{"compound": "ordered Sc0.5Al0.5N", "space_group": "#166", "system": "under biaxial strain of +0.5% in the (10-10) plane", "method": "PBE", "remark": "doubtful: it includes the strain energy of another functional's geometry", "energy relative to the unstrained cell [meV/atom]": -2.144}
{"compound": "YIn3N4", "space_group": "Cmmm", "method": "LDA", "volume [Å³ per atom]": 12.8}
{"compound": "L12 Fe3Ge", "method": "PBEsol", "net magnetic moment [μB per atom]": 1.56, "measured": "net moment 1.65 μB/atom (by magnetisation measurements)"}
{"compound": "MoRuN2", "space_group": "#156", "method": "PBE", "density [g/cm³]": 9.078, "mean distance to the nearest neighbour [Å]": 2.090, "lattice constant a [Å]": 2.903, "lattice constant c [Å]": 11.28, "mean distance from the Ru site to its 6 nearest neighbours [Å]": 2.244}
{"compound": "Sn4PbS5", "space_group": "#139", "system": "under biaxial strain of -1.5% in the (001) plane", "method": "PBEsol", "lattice constant a [Å]": 4.024, "lattice constant c [Å]": 28.98, "density [g/cm³]": 5.962, "mean distance to the nearest neighbour [Å]": 2.839, "shortest distance from S to its first shell of neighbours [Å]": 2.831, "longest distance from S to its first shell of neighbours [Å]": 2.970, "measured": "unstrained Sn4PbS5 (montesite): density 5.66 g/cm³ (natural, massive; species status uncertain)"}
{"compound": "hcp Y", "space_group": "#194", "system": "uniaxial strain ε = +0.75% along [11-20]", "method": "r²SCAN", "volume [Å³ per atom]": 33.7, "measured": "unstrained Y (P63/mmc): volume 33.18 Å³/atom (diffraction)"}
{"compound": "ordered PbTe0.5S0.5", "space_group": "#166", "method": "PBEsol", "remark": "without LO-TO splitting", "highest zone-center phonon frequency [cm⁻¹]": 170}
{"compound": "SnZn2GeN4", "space_group": "#7", "system": "uniaxial strain ε = +0.75% along [001]", "method": "PET-MAD-S 1.6 (machine-learned potential)", "volume [Å³ per atom]": 12.4}
{"compound": "ordered Ta0.75Nb0.25Ge", "space_group": "#47", "method": "PBE", "volume [Å³ per atom]": 18.2}
{"compound": "BiNaS2", "space_group": "#166", "method": "PBEsol", "remark": "without LO-TO splitting", "highest zone-center phonon frequency [cm⁻¹]": 253}
{"compound": "AlB3Sb4", "space_group": "Pmm2", "method": "r²SCAN+D3(BJ)", "volume [Å³ per atom]": 25.4}
{"compound": "B3 MgSe", "method": "r²SCAN", "density [g/cm³]": 3.275, "mean distance to the nearest neighbour [Å]": 2.572, "lattice constant a [Å]": 5.939, "shortest distance from Mg to another atom [Å]": 2.572, "measured": "MgSe (rock salt, Fm-3m): density 4.21 g/cm³"}
{"compound": "Al3LuO6", "space_group": "#146", "system": "+1.6% axial strain along [1-100] at fixed cross-section", "method": "r²SCAN", "remark": "doubtful", "hole mass (harmonic mean over directions) [m_e]": 2.501}
{"compound": "SnSi5", "space_group": "#187", "method": "AM05", "remark": "doubtful: it includes the strain energy of another functional's geometry", "formation energy [eV per atom]": 0.11}
{"compound": "InGa2N3", "space_group": "I-4m2", "method": "r²SCAN+D3(BJ)", "calculated band gap [eV]": 1.07}
{"compound": "Ca2CuFeO4", "space_group": "P4/mmm", "system": "+3.6% biaxial strain in the (001) plane", "method": "rigid-ion Morse (force field)", "remark": "doubtful: it relaxed to a cell whose proportions differ from the given one's by over 8%", "volume [Å³ per atom]": 12.0}
{"compound": "MoCrO6", "space_group": "#123", "method": "LAK", "remark": "doubtful: it includes the strain energy of another functional's geometry", "formation energy [eV per atom]": -1.64}
{"compound": "ordered Sn0.2Si0.8C", "space_group": "#156", "system": "under biaxial strain of -1.2% in the (0001) plane", "method": "PET-OMat-S (machine-learned potential)", "volume [Å³ per atom]": 11.4}
{"compound": "SiTi", "space_group": "#119", "method": "r²SCAN", "formation energy [eV per atom]": -0.28, "measured": "SiTi (Pnma): formation enthalpy -145 kJ/mol (direct reaction calorimetry)"}
{"compound": "Cu6GaPb", "space_group": "Pmm2", "system": "-2% uniaxial strain along [100]", "method": "optB88-vdW", "volume [Å³ per atom]": 14.4}
{"compound": "trigonal Te", "space_group": "#152", "system": "under biaxial strain of +0.5% in the (0001) plane", "method": "PBE", "remark": "doubtful: the gap is so narrow that the bands may be inverted", "mean electron effective mass [electron masses]": 0.05, "measured": "unstrained Te (P3121): electron mass 0.08 m_e"}
{"compound": "FeNi3", "space_group": "#59", "system": "[100]–[001] shear strain: +3%", "method": "EAM (force field)", "energy relative to the unstrained cell [meV/atom]": 2.268, "shear stress [GPa]": 2.311}
{"compound": "VMoTi2Si4", "space_group": "#25", "system": "under biaxial strain of -3% in the (010) plane", "method": "PBE", "longest distance from Ti to its first shell of neighbours [Å]": 2.850, "strain normal to the (010) plane [%]": 2.024}
{"compound": "Cd2Li2NP", "space_group": "#160", "system": "at the lattice parameters of Li2Mg2NP", "method": "PBE+D3(BJ)", "calculated band gap [eV]": 0.00}